Calculated properties

Within LDA, Ba3MgTe4 (#221) (remark: doubtful: the cell and its end members may not have kept one structure) is found to have an energy of mixing from BaTe and MgTe in the Fm-3m structure of 153.2 meV/atom.
Within B3PW91, InGaAl2Sb4 (#25) is found to have a calculated band gap of 1.5 eV.
Rb2TlI3 (Immm) was studied in LDA, where its elastic Debye temperature equals 111.3 K.
Within r2SCAN+D3(BJ)-ATM, Cs2SCl4Br2 (#139) is found to have a calculated band gap of 2.1 eV.
BaPtAu4 (Cmmm) (at 4 GPa) was studied in HSE06 (remark: without LO-TO splitting), where its highest zone-center phonon equals 182 cm⁻¹.
MgCd3S4 (#160) (-3% biaxial strain in the (10-10) plane) was studied in PET-OMAD-S (machine-learned potential), where its lowest optical phonon at the zone centre (negative if imaginary) equals 30.13 cm⁻¹.
tetragonal Mn3Ga (-2% uniaxial strain along [001]) was studied in PBEsol+SOC, where its magnetic moment equals 0.4 μB per atom. Measurements on unstrained Mn3Ga (D022, I4/mmm) find a saturation moment per atom of 0.26 μB.
Within HSE06, KRb3Cl4F4 (Amm2) is found to have a calculated band gap of 4.7 eV.
Within LDA, GdPt5Al2 (#139) is found to have a density of states within about 0.2 eV of the Fermi level of 0.231 states/eV per atom, a spin polarisation near the Fermi level of -4.22 % and a largest spin moment on one atom of 6.924 μB.
HfTaNbC2 (#5) was studied in LDA (remark: doubtful: it includes the strain energy of another functional's geometry), where its energy of mixing from HfNb2C2 and HfTa2C2 in the Immm structure equals -0.789 meV/atom.
Pt2Cu (#194) was studied in TPSS, where its density of states within about 0.2 eV of the Fermi level equals 0.915 states/eV per atom.
Within PBEsol, CaLa2Au (#166) is found to have a bulk modulus of 22 GPa.
Y5SbP4 (#71) (+6.75% shear strain between [010] and [001]) was studied in SevenNet-0 (machine-learned potential) (remark: without LO-TO splitting), where its highest zone-center phonon equals 294 cm⁻¹.
Within PET-OMAD-S+D3(BJ) (machine-learned potential), H2GaCl5 (#1) (remark: without LO-TO splitting) is found to have a highest zone-center phonon of 2538 cm⁻¹.
Within HSE06+D3(BJ), ReTiMoS6 (#156) (remark: doubtful: the cell isn't fully relaxed) is found to have a density of states within about 0.2 eV of the Fermi level of 0.256 states/eV per atom, a spin polarisation near the Fermi level of 24.50 % and a largest spin moment on one atom of 0.517 μB.
Within PET-OMAD-S (machine-learned potential), NiAs-type TiAs (P63/mmc) (at 4 GPa) (remark: doubtful: it relaxed to a cell whose proportions differ from the given one's by over 8%) is found to have a volume of 16 Å³ per atom.
SnCdS2 (#164) was studied in AFQMC, where its cohesive energy equals 3.194 eV/atom.
LaTiPd2Zn (#119) was studied in r²SCAN, where its density equals 7.796 g/cm³, its mean distance to the nearest neighbour equals 2.719 Å, its lattice constant a equals 4.063 Å, its lattice constant c equals 12.00 Å and its mean distance from the Pd site to its 5 nearest neighbours equals 2.631 Å.
Within HSE06, GaHBr (C2/m) is found to have a calculated smallest direct gap of 2.864 eV.
Within vdW-DF3-opt2, Cu2Al (#139) (on the lattice of Au2Al) is found to have a lowest optical phonon at the zone centre (negative if imaginary) of 73.10 cm⁻¹.
RbKNaP (P63mc) was studied in r²SCAN, where its hole mass (harmonic mean over directions) equals 1.108 m_e.
Within LDA, epsilon-titanium monoxide (-1.6% biaxial strain in the (10-10) plane) is found to have a volume of 10 Å³ per atom. Experiment gives unstrained TiO (Fm-3m) a volume of 9.89 Å³/atom (diffraction).
ZrTiPt2Si2 (#115) was studied in r²SCAN, where its lattice constant a equals 4.235 Å, its lattice constant c equals 5.995 Å, its density equals 9.042 g/cm³, its mean distance to the nearest neighbour equals 2.580 Å, its shortest distance from Pt to its first shell of neighbours equals 2.551 Å and its longest distance from Pt to its first shell of neighbours equals 2.639 Å.
Within r²SCAN, BaMg2N2 (#164) (at 12 GPa) is found to have a lattice constant a of 3.535 Å, a lattice constant c of 6.523 Å, a density of 5.033 g/cm³, a mean distance to the nearest neighbour of 2.249 Å, a shortest distance from Mg to its first shell of neighbours of 2.111 Å and a longest distance from Mg to its first shell of neighbours of 2.155 Å.